Calculated properties

formula & space group & system & functional & remark & result & measured \\
\hline
Ni1 P1 Te3 & C2/m, No. 12 & - & PBE & doubtful: it includes the strain energy of another functional's geometry & formation energy 0.02 eV per atom & - \\
F2 Hf1 Mo1 O4 & Pmmm, No. 47 & - & PBE & doubtful & formation energy -2.62 eV per atom & - \\
K1 Li1 Te2 & P6$_{3}$/mmc, No. 194 & external pressure of 1 GPa & PBE & - & lattice constant a 4.851 Å; lattice constant c 13.28 Å; density 3.697 g/cm³; mean distance to the nearest neighbour 3.014 Å; shortest distance from Li to its first shell of neighbours 3.123 Å; longest distance from Li to its first shell of neighbours 3.123 Å & - \\
CsAu3Se2 & P-3m1 & on the lattice of RbAu3Se2 & HSE06@PBE & - & computed smallest direct gap 2.767 eV & - \\
In1 N2 Y1 & R-3m, No. 166 & - & LDA & - & volume 13.0 Å³ per atom & - \\
ilmenite-type NiMnO$_{3}$ & - & - & SevenNet-l3i5 (machine-learned potential) & - & volume 9.9 Å³ per atom & - \\
Al1 As2 B1 & Pmma, No. 51 & - & rev-vdW-DF2 & - & density 3.609 g/cm³; mean distance to the nearest neighbour 2.068 Å; lattice constant a 7.104 Å; lattice constant b 3.655 Å; lattice constant c 6.650 Å; mean distance from the As site to its first shell of neighbours 2.016 Å & - \\
SiP (silicon phosphide) & - & isolated sheet & LAK & - & electron affinity 3.79 eV & - \\
CsAlO$_{2}$ (cesium aluminate) & Fd-3m, No. 227 & - & PET-OMat-S (machine-learned potential) & - & shear modulus (Hill average) 45.93 GPa; Young's modulus (Hill average) 117.1 GPa; elastic constant C11 116.6 GPa; elastic constant C12 71.61 GPa; elastic constant C44 73.75 GPa; Poisson's ratio (Hill average) 0.275 & - \\
LaScO3 & P63/mmc & +1% uniaxial strain along [0001] & PBEsol & - & computed smallest direct gap 3.325 eV & unstrained LaScO3 (Pnma): band gap = 6.0 eV (onset of optical conductivity) \\
SrRuO$_{3}$ (SRO) & Imma, No. 74 & - & PBE & - & density of states within about 0.2 eV of the Fermi level 0.411 states/eV per atom; spin polarisation near the Fermi level -38.12 %; largest spin moment on one atom 1.264 μB & SrRuO3 (perovskite, Pnma): ordered moment = 1.4 μB (for Ru, neutron diffraction) \\
PbSiCSn & P3m1 & - & rev-vdW-DF2 & - & volume 20.5 Å³ per atom & - \\
GeSe (germanium selenide) & - & isolated sheet, under an in-plane biaxial strain of +1% & LDA & - & lowest optical phonon at the zone centre (negative if imaginary) 71.59 cm⁻¹ & - \\
orthorhombic magnesium germanium nitride & Pna2$_{1}$, No. 33 & uniaxial strain ∥ [010]: +2% & GLLB-SC & - & computed band gap 4.60 eV & MgGeN2 (Pna21): band gap = 4.28 eV (film, optical transmittance) \\
Al5P4As & I-4 & - & r2SCAN & without LO-TO splitting & highest zone-center phonon 435 cm⁻¹ & - \\
Co3 Pd1 & P-6m2, No. 187 & - & PBEsol & - & volume 11.6 Å³ per atom & - \\